HSE06 gives La2MoO6 (space group I4_1/acd, No. 142) a calculated Eg^dir of 4.14 eV and a calculated band gap in the presence of spin-orbit coupling of 4.00 eV. Experimentally, it has an optical gap of 3.65 eV (at an unstated temperature, by reflection spectroscopy, on a powder).

HSE06 predicts that NiW4S8 (space group P6_3mc, No. 186) has a calculated Eg^dir of 1.61 eV and a calculated band gap in the presence of spin-orbit coupling of 0.56 eV.

HSE06 predicts that RbGeCl3 (rubidium germanium trichloride) (space group P2_1/m, No. 11) has a calculated Eg^dir of 4.63 eV and a calculated band gap in the presence of spin-orbit coupling of 4.61 eV. Experimentally, it has an optical gap of 3.9 eV (powder, UV-visible absorption edge).

HSE06 gives GdAg7HgSn3Te4Se8 (space group P1, No. 1) a calculated Eg^dir of 1.07 eV.

HSE06 gives KThCuPo3 (space group Cmcm, No. 63) a calculated Eg^dir of 1.46 eV and a calculated band gap in the presence of spin-orbit coupling of 0.76 eV.

HSE06 predicts that CuScS2 (space group P3m1, No. 156) has a calculated Eg^dir of 2.68 eV. In experiments on CuScS2 (P3m1), the smallest direct gap is 2.3 eV (optical absorption).

HSE06 predicts that LiNbO2 (lithium niobite) (space group R3m, No. 160) has a calculated Eg^dir of 2.45 eV and a calculated band gap in the presence of spin-orbit coupling of 2.39 eV.

HSE06 predicts that CaGa2O4 (space group P21/c) has a calculated Eg^dir of 4.88 eV and a calculated band gap in the presence of spin-orbit coupling of 4.88 eV.

HSE06 predicts that AlAsS4 (space group P-42c, No. 112) has a calculated Eg^dir of 3.40 eV and a calculated band gap in the presence of spin-orbit coupling of 3.26 eV.

r2SCAN gives NbMo6S8 (space group P1, No. 1) a calculated Eg^dir of 0.29 eV.

HSE06 gives GaGeH3CO3 (space group R-3, No. 148) a calculated Eg^dir of 5.58 eV.

HSE06 predicts that AgCuZnSiTe4 (space group I-4, No. 82) has a calculated Eg^dir of 1.46 eV, a calculated band gap in the presence of spin-orbit coupling of 1.20 eV, a theoretical density of 5.64 g/cm³ and a signed distance to the hull of all other phases (positive above) of 21 meV/atom.